Calculated properties

Ca2Co3Au (R-3m) | PBEsol+SOC | density of states within about 0.2 eV of the Fermi energy: 0.844 states/eV per atom | highest spin magnetic moment among all atomic sites: 1.438 μ_B | maximum magnitude of the site-projected orbital moment: 0.101 μ_B
Rb₂LiIrBr₆ (P3̄m1), -1.2% biaxial strain in the (11-20) plane | HSE06 | theoretical lowest direct band-gap energy E_dir: 3.144 eV
CuAuAg₄ (C2/m) | PBEsol (remark: without LO-TO splitting) | highest-frequency Γ mode without LO–TO splitting: 193 cm⁻¹
V₃P (Pm3̄n) | HSE06 | volume per atom: 12.0 A^3/atom
SrCl4 (P-1) | r2SCAN+D3(BJ)-ATM | ΔHf: -1.76 eV atom⁻¹
In4P2AsSb (P3m1), at 4 GPa | PBEsol | volume per atom: 26.6 A^3/atom
Zr2VCN (C2) | HSE12s | theoretical VBM–CBM gap: 0.00 eV
Au3Li (Fmmm) | PET-OMat-S (machine-learned potential) | maximum zone-centre phonon frequency ω_max of the modelled cell: 278.6 cm⁻¹
BaSbO₃ (R3̄), -1.5% biaxial strain in the (11-20) plane | PBEsol | theoretical VBM–CBM gap: 0.66 eV [experimental value: unstrained BaSbO3 (breathing-distorted cubic perovskite, Fm-3m): smallest direct gap 2.54 eV (powder, 300 K, diffuse reflectance spectroscopy)]
SnHfF₆ (Fm3̄m) | DSH | theoretical lowest direct band-gap energy E_dir: 8.172 eV
Ga₅AlP₆ (P31m) | r2SCAN (remark: without LO-TO splitting) | highest-frequency Γ mode without LO–TO splitting: 435 cm⁻¹
Mg₂ZrS₂O₂ (Cm) | PBEsol | effective mass of electrons: 1.36 m_e
Cd₂GaAl₂ (P2/m) | PET-OMat-S (machine-learned potential) | ΔHf: 0.13 eV atom⁻¹
YCoP2 (I-4m2) | PBEsol | bulk modulus K: 140 GPa
Na₅CuO₄ (C2/m) | r2SCAN | theoretical lowest direct band-gap energy E_dir: 1.234 eV
InAl₃N₃Sb (Pm) | PET-OMAD-S (machine-learned potential) | bulk modulus K: 82 GPa
Ca3GeO (Imma) | HSE03 | theoretical lowest direct band-gap energy E_dir: 0.487 eV [experimental value: optical gap 0.8 eV (from a Tauc plot for a direct gap, at room temperature, by diffuse reflectance, on a pressed powder)]
Be₂Sn₂BiSb₃ (C2) | MACE-MPA-0 (machine-learned potential) | lowest Γ-point phonon frequency excluding acoustic modes (imaginary reported as negative): 53.04 cm⁻¹
Au₃Al₂GaSe₆ (C2/m) | WC (remark: doubtful: it includes the strain energy of another functional's geometry) | mixing energy relative to AuAlSe₂ and AuGaSe₂ in the R3̄m structure: 0.862 meV per atom
ZrPtPd₂ (P4/mmm) | PET-OMAD-S (machine-learned potential) | C44: 105.1 GPa | Voigt-Reuss-Hill Poisson ratio ν_VRH: 0.293 | longitudinal sound velocity vl (polycrystalline): 4.880 km/s | polycrystalline shear wave velocity: 2.640 km/s | Debye temperature derived from elastic moduli: 350.2 K
Al₄NAs₂Bi (I4̄) | HSE06 | volume per atom: 20.6 A^3/atom
BaRhO6I (P312) | DD-RSH-CAM | theoretical lowest direct band-gap energy E_dir: 5.334 eV
Sc2SbS (P-6m2) | PBEsol | bulk modulus K: 82 GPa
TlAlS₂ (I4/mcm) | SG4 | volume per atom: 23.7 A^3/atom